{"compound": "W3GeSi5", "space_group": "Fmm2", "system": "Mo substituting for W (next to 1 Ge and 9 Si), 1 in 9", "method": "r2SCAN+SOC", "near-Fermi-level density of states (DOS, window half-width ≈ 0.4 eV) [states/eV per atom]": 0.114}
{"compound": "W12TaMo", "space_group": "P-1", "method": "PBE", "remark": "doubtful: it includes the strain energy of another functional's geometry", "alloy formation enthalpy from the C2/m parent compounds W6Mo and W6Ta [meV atom⁻¹]": -10.66}
{"compound": "ordered Hf0.5Ti0.5Si2", "space_group": "F222", "method": "SevenNet-l3i5 (machine-learned potential)", "remark": "without LO-TO splitting", "highest optical phonon frequency at Γ [1/cm]": 390}
{"compound": "CoTi", "space_group": "Pm-3m", "system": "(110) surface plane, d_slab = 8.3 Å", "method": "PBEsol", "⟨dNN⟩ [Å]": 2.448, "slab thickness between the outermost nuclei [Å]": 6.338, "separation of the closest pair of atoms [Å]": 2.347}
{"compound": "Sc3In2GaN6", "space_group": "C2/m", "system": "(010) surface, 9.6 Å film", "method": "HSE06", "calculated band-gap energy [eV]": 1.6}
{"compound": "chalcopyrite CuGaTe2", "system": "point defect Sb_Te, sublattice concentration 1/16", "method": "PET-OMat-S (machine-learned potential)", "substitution energy [eV]": 0.7}
{"compound": "Pb2CGe", "space_group": "R3m", "system": "(11-20) surface plane, d_slab = 9.9 Å", "method": "LDA", "remark": "doubtful: it includes the strain energy of another functional's geometry", "γ_surf [J m-2]": 1.1}
{"compound": "beta-Ge3N4", "space_group": "P6_3/m", "system": "point defect C_N (site 1 of 2), with 12.5% carbon", "method": "PBEsol", "total magnetic moment per cell [μ_B]": 1, "maximum local spin moment [μ_B]": 0.239}
{"compound": "AlBN2", "space_group": "P3m1", "system": "Zn substituting for Al, 1 in 9", "method": "PBE", "remark": "doubtful: the moment doesn't fit the electron count, so bands are partly filled on this k-mesh", "total magnetic moment per cell [μ_B]": 0.778, "maximum local spin moment [μ_B]": 0.155}
{"compound": "Ag5PS4Cl2", "space_group": "Amm2", "method": "HSE06", "calculated largest Eg near the Fermi energy [eV]": 2.660, "calculated energy separation between the highest filled and lowest empty states [eV]": 2.660, "observed": "optical gap = 2.71 eV (at room temperature, by diffuse reflectance)"}
{"compound": "Ta2Nb2CN3", "space_group": "P3m1", "method": "PBEsol", "near-Fermi-level density of states (DOS, window half-width ≈ 0.4 eV) [states/eV per atom]": 0.277, "highest Γ-point phonon frequency of the simulation cell [1/cm]": 734.7}
{"compound": "InGa4Al2Sb7", "space_group": "Cm", "system": "neutral In-on-Ga antisite (site 4 of 4), 42-atom cell", "method": "TPSS", "calculated energy separation between the highest filled and lowest empty states [eV]": 0.065}
{"compound": "Cs2AgAlCl6", "space_group": "Fm-3m", "system": "point defect V_Cs⁰, supercell size: 40 atoms", "method": "PBE+D3(BJ)", "maximum local spin moment [μ_B]": 0.109}
{"compound": "Zr3NbC4", "space_group": "R-3m", "system": "neutral Nb-on-Zr antisite (site 2 of 2), 32-atom cell, from the pure elements", "method": "r2SCAN+rVV10", "remark": "doubtful: it includes the strain energy of another functional's geometry", "formation energy E_f [eV]": 0.6}
{"compound": "chalcopyrite CuAlS2", "space_group": "I-42d", "method": "PBE", "atomic volume [Å3/atom]": 19, "observed": "volume = 18.38 Å³/atom (diffraction)"}
{"compound": "ordered W0.5Mo0.5N", "space_group": "P3m1", "method": "PBEsol", "near-Fermi-level density of states (DOS, window half-width ≈ 0.4 eV) [states/eV per atom]": 0.393}
{"compound": "MgSnAs2", "space_group": "R3m", "system": "(11-20) surface plane, d_slab = 4.3 Å", "method": "PBE", "ionisation energy [eV]": 5.4}
{"compound": "CaAs2O6", "space_group": "P-31m", "system": "point defect Ge_As, sublattice concentration 1/6", "method": "r²SCAN", "total magnetic moment per cell [μ_B]": 1, "maximum local spin moment [μ_B]": 0.096}
{"compound": "Se", "space_group": "C2", "method": "PET-OMat-S+D3(BJ) (machine-learned potential)", "atomic volume [Å3/atom]": 25, "observed": "Se (P21/c): volume = 30.13 Å³/atom (diffraction)"}
{"compound": "ordered W0.375Mo0.625", "space_group": "Pmmm", "system": "point defect V_Mo⁰ (site 1 of 4), supercell size: 32 atoms", "method": "PBE", "average outward displacement of the defect's nearest neighbors [Å]": -0.017, "maximum host-atom displacement [Å]": 0.030}
{"compound": "ordered CdS0.5Se0.5", "space_group": "P4/mmm", "system": "point defect I_S, sublattice concentration 1/8", "method": "PBEsol", "remark": "doubtful", "substitution energy [eV]": 0.1}
{"compound": "ordered W0.5Mo0.5O3", "space_group": "Amm2", "system": "point defect F_i⁰, supercell size: 32 atoms", "method": "HSE06@PBE", "calculated largest Eg near the Fermi energy [eV]": 1.177, "calculated energy separation between the highest filled and lowest empty states [eV]": 1.177, "total magnetic moment per cell [μ_B]": 1.002, "maximum local spin moment [μ_B]": 0.333}
{"compound": "InAl3Ga2As6", "space_group": "P3m1", "method": "GFN1-xTB (tight binding)", "alloy formation enthalpy from the P3m1 parent compounds InGa5As6 and InAl5As6 [meV atom⁻¹]": -42.17}
{"compound": "PbAlS2F", "space_group": "P4/mmm", "system": "point defect O_F, with 16.7% oxygen", "method": "PBEsol", "unit cell dimension a [Å]": 4.800, "unit cell dimension c [Å]": 3.745, "⟨dNN⟩ (dopant site, 2-fold coordination) [Å]": 1.773, "per-atom volume change ΔV/V0 [%]": 0.350}
{"compound": "GaAl3B2As6", "space_group": "Cm", "system": "point defect V_As⁰ (site 2 of 6), supercell size: 36 atoms", "method": "PBE+D4", "calculated energy separation between the highest filled and lowest empty states [eV]": 0.000}
{"compound": "ZrTa2Nb3N6", "space_group": "Cm", "system": "neutral N vacancy (next to 3 Nb and 3 Ta), 36-atom cell, from the pure elements", "method": "PET-MAD-S 1.6 (machine-learned potential)", "formation energy E_f [eV]": 1.8}
{"compound": "brookite TiO2", "system": "(010) surface plane, d_slab = 9.3 Å", "method": "LDA", "ionisation energy [eV]": 8.2, "observed": "TiO2 (anatase, I41/amd): ionisation energy = 7.3 eV (valence band maximum relative to vacuum)"}
{"compound": "NdMn2Si2", "space_group": "I4/mmm", "system": "(100) surface plane, d_slab = 3.9 Å", "method": "PBEsol", "γ_surf [J m-2]": 2.0}
{"compound": "CuIn2O4", "space_group": "Fd-3m", "system": "point defect V_Cu⁰, supercell size: 28 atoms", "method": "r²SCAN", "near-Fermi-level density of states (DOS, window half-width ≈ 0.4 eV) [states/eV per atom]": 0.443, "spin polarization ratio near the Fermi energy [%]": -85.38, "total magnetic moment per cell [μ_B]": 5, "maximum local spin moment [μ_B]": 0.872}
{"compound": "MgCd2ZnS2O2", "space_group": "Amm2", "method": "r2SCAN+rVV10", "bulk modulus B [GPa]": 80}
{"compound": "MgNi4S8", "space_group": "R-3m", "system": "point defect V_S⁰ (3-fold site), 26-atom supercell, referenced to the pure elements", "method": "r²SCAN", "formation energy E_f [eV]": 0.6}
{"compound": "MgIn2Se4", "space_group": "R-3m", "system": "two-dimensional structure, thickness 1 layer", "method": "r²SCAN", "me* [m0]": 0.19}